First-principles data

r²SCAN+D4 run on Ag2InGaSeTe3 (P1), at 6 GPa finished: calculated bandgap = 1.12 eV
r²SCAN run on Cs2Pd2PtSe4 (Fmmm) finished: ε∞ (isotropic average) = 6.422, n_avg (long-wavelength limit, mean over directions) = 2.534
GGA-PBEsol run on Ba2PdSe (R-3m) finished: orientationally averaged effective hole mass (harmonic average) = 0.332 m_0, shear modulus (VRH average) = 17.90 GPa, E_Hill = 46.06 GPa, elastic modulus C11 = 58.05 GPa, elastic modulus C12 = 21.00 GPa
PET-OMAD-S+D3(BJ) (machine-learned potential) run on BaMgGeSe4 (P4/nbm) finished: elastic modulus C44 = 3.40 GPa, Poisson's ratio (Voigt–Reuss–Hill average) = 0.349, polycrystalline P-wave velocity = 2.937 km s⁻¹, speed of sound (shear waves, polycrystal) = 1.416 km s⁻¹, Debye temperature from elastic constants = 155.8 K
GGA-PBEsol run on AgAlTe2 (I-42d), -0.8% uniaxial strain along [110] (remark: without LO-TO splitting) finished: highest phonon wavenumber at q = 0 (without LO–TO splitting) = 313 cm-1
WC run on TaNb2Al9 (Fmmm) finished: volume per atom = 15.7 A^3/atom
mBEEF run on Mn3Ga2Al (Cmmm), +1.5% [010]/[001] shear strain finished: DOS within ~0.2 eV of EF = 0.467 states/eV per atom, spin polarisation near the Fermi level = -36.29 %, maximum local spin moment = 2.931 μB
HSE06 run on AuGaSe2 (P42/m), +1% equibiaxial strain in (110) finished: frequency of the lowest Γ-point optical mode (negative values denote imaginary frequencies) = 43.76 cm-1
r²SCAN run on PbBiVO5 (P-1), at 2.5 GPa (remark: without LO-TO splitting) finished: highest phonon wavenumber at q = 0 (without LO–TO splitting) = 871 cm-1
CHGNet 0.3.0 (machine-learned potential) run on wurtzite BAs, -1.5% uniaxial deformation along [0001] finished: strain energy per atom = 1.582 meV per atom, uniaxial tensile stress (negative in compression) = -2.393 GPa
rev-vdW-DF2 run on Sn2Pb2S2TeSe (Pm) finished: volume per atom = 28.5 A^3/atom
r²SCAN run on HfTi2C (Cmmm) (remark: without LO-TO splitting) finished: highest phonon wavenumber at q = 0 (without LO–TO splitting) = 635 cm-1
GGA-PBEsol run on pyrochlore Lu2V2O7 (Fd-3m) finished: calculated bandgap = 0.00 eV
BEEF-vdW run on Ta5NbC4 (P4/m), at 3 GPa finished: DOS within ~0.2 eV of EF = 0.426 states/eV per atom
WC run on wurtzite GaN (P63mc), +3% biaxial strain in the (10-10) plane (remark: without LO-TO splitting) finished: highest phonon wavenumber at q = 0 (without LO–TO splitting) = 629 cm-1; vs observed: unstrained GaN (P63mc): highest zone-centre phonon = 692 cm⁻¹ (300 K, inelastic x-ray scattering)
r²SCAN run on Sr2GeO4 (Fddd) finished: unit-cell edge length a = 6.574 Å, unit-cell parameter b = 10.46 Å, unit cell dimension c = 13.05 Å, density = 4.615 g/cm^3, mean nearest-neighbour distance = 1.970 Å, mean Ge–neighbor distance (4 nearest neighbors) = 1.767 Å
HSE06 run on Cu (Fm-3m), -2% uniaxial strain along [001] finished: calculated bandgap = 0.00 eV; vs observed: unstrained Cu (Fm-3m): band gap = 0 eV (a metal, no gap)
GGA-PBEsol run on In6WO12 (R-3), -3.6% uniaxial strain along [0001] finished: frequency of the lowest Γ-point optical mode (negative values denote imaginary frequencies) = 83.41 cm-1, ε∞ (isotropic average) = 5.421, n_avg (long-wavelength limit, mean over directions) = 2.328, Δn (ne − no) = -0.080
HSEsol+SOC run on La2NiZnC (P4/mmm) finished: volume per atom = 20.6 A^3/atom
GGA-PBEsol run on LuO (P63/mmc) finished: volume per atom = 12.7 A^3/atom
r²SCAN0 run on LaGaF6 (R-3) finished: calculated lowest direct bandgap = 10.29 eV
GGA-PBEsol run on TiTa2V3N6 (P3m1) finished: volume per atom = 9.4 A^3/atom
HSE06 run on Ca2CdO3 (Immm) finished: density = 4.899 g/cm^3, mean nearest-neighbour distance = 2.381 Å, unit-cell edge length a = 3.386 Å, unit-cell parameter b = 4.781 Å, unit cell dimension c = 10.08 Å, Ca-site bond length averaged over the 6 nearest neighbours = 2.384 Å
PET-MAD-S 1.6+D3(BJ) (machine-learned potential) run on HfZrRh2Sb2 (R3m) finished: formation energy from the elements = -1.10 eV atom⁻¹
rSCAN run on Al3B4N7 (R3m) finished: orientationally averaged effective hole mass (harmonic average) = 0.877 m_0
LDA run on Ar (Pm-3n), at 3 GPa finished: calculated bandgap = 8.29 eV; vs observed: Ar (solid, Fm-3m) at ambient pressure: band gap = 14.17 eV (exciton absorption spectrum)
OFR2 run on NiAu2CuSn2 (Immm), under uniaxial strain of +2.25% in the [001] direction, other dimensions fixed finished: calculated bandgap = 0.00 eV
GGA-PBEsol run on ZrNbW2N2 (Amm2) finished: DOS within ~0.2 eV of EF = 0.608 states/eV per atom, free-carrier plasma energy averaged over all directions = 3.954 eV, direction-averaged ρλ = 11.31 10⁻¹⁶ Ω m²
GGA-PBEsol run on CaAg5 (F-43m) (remark: without LO-TO splitting) finished: highest phonon wavenumber at q = 0 (without LO–TO splitting) = 251 cm-1
PET-OMat-S (machine-learned potential) run on Y2PtAg (Amm2) finished: B0 = 82 GPa
r²SCAN run on V6NbMo (Amm2) finished: bulk resistivity at room temperature = 43.4 μΩ·cm
GGA-PBEsol run on MgZn2O3 (I-4m2), -2% equibiaxial strain in (001) finished: strain energy per atom = 3.426 meV per atom, average of the two in-plane principal stresses (tension taken as positive) = -2.126 GPa